First-principles data

cadmium aluminum chloride CdAlCl$_4$ in P$\bar{1}$, triclinic
functional: LDA
remark: doubtful
harmonic mean of the directional hole effective masses: 2.864 mₑ

FeSeS in P2$_1$3, cubic
functional: r²SCAN
harmonic mean of the directional hole effective masses: 3.351 mₑ

potassium sodium tantalum oxide KNaTa$_2$O$_6$ in P4/mmm, tetragonal
functional: rSCAN
remark: doubtful
harmonic mean of the directional hole effective masses: 1.529 mₑ

titanium trisulfide in Cmcm, orthorhombic
functional: rVV10
remark: doubtful: the gap is so narrow that the bands may be inverted
harmonic mean of the directional hole effective masses: 0.711 mₑ
expt.: TiS3 (P21/m): hole mass = 0.95 m_e (along b, nano-ARPES)

calcium manganese bromide Ca$_2$MnBr$_6$ in C2/m, monoclinic, sheet, layer number N = 1
functional: LDA
harmonic mean of the directional hole effective masses: 1.219 mₑ
highest spin moment of any atom: 4.325 μB

Hf2Zr3S7Se3 in Cm, sheet, 1 layer
functional: rVV10
harmonic mean of the directional hole effective masses: 0.229 mₑ

gamma-indium monoselenide in R3m, rhombohedral, sheet, layer number N = 1
functional: rVV10
harmonic mean of the directional hole effective masses: 3.682 mₑ

LiCuZnHfS$_4$ in P222, orthorhombic
functional: PBEsol
harmonic mean of the directional hole effective masses: 1.306 mₑ
G$_{Hill}$: 16.85 GPa
E$_{VRH}$: 46.39 GPa
Γ-point frequency of the computational cell's topmost phonon branch: 398.6 1/cm
excess enthalpy over a mechanical mixture of P$\bar{4}$2m Cu$_2$ZnHfS$_4$ and P$\bar{4}$2m Li$_2$ZnHfS$_4$: 4.558 meV atom⁻¹
Poisson's ratio (Voigt–Reuss–Hill average): 0.376

CdMg4ZnO6 in Cm
functional: LDA
remark: doubtful
harmonic mean of the directional hole effective masses: 2.308 mₑ

Cu4CaCdSi2Te8 in Amm2
functional: r²SCAN
harmonic mean of the directional hole effective masses: 0.250 mₑ
excess enthalpy over a mechanical mixture of I$\bar{4}$2m Cu$_2$CaSiTe$_4$ and I$\bar{4}$2m Cu$_2$CdSiTe$_4$: 9.136 meV atom⁻¹

strontium indium gallium oxide Sr$_2$InGa$_3$O$_8$ in R$\bar{3}$m, rhombohedral
functional: r²SCAN
harmonic mean of the directional hole effective masses: 4.019 mₑ
G$_{Hill}$: 29.47 GPa
E$_{VRH}$: 82.78 GPa
excess enthalpy over a mechanical mixture of Fd$\bar{3}$m SrIn$_2$O$_4$ and Fd$\bar{3}$m SrGa$_2$O$_4$: 4.677 meV atom⁻¹
Poisson's ratio (Voigt–Reuss–Hill average): 0.405
polycrystalline P-wave velocity: 5.699 km s⁻¹

Hf$_2$ZrS$_2$Se$_4$ in C2/m, monoclinic, sheet, 2-layer
functional: r²SCAN+D3(BJ)
harmonic mean of the directional hole effective masses: 0.216 mₑ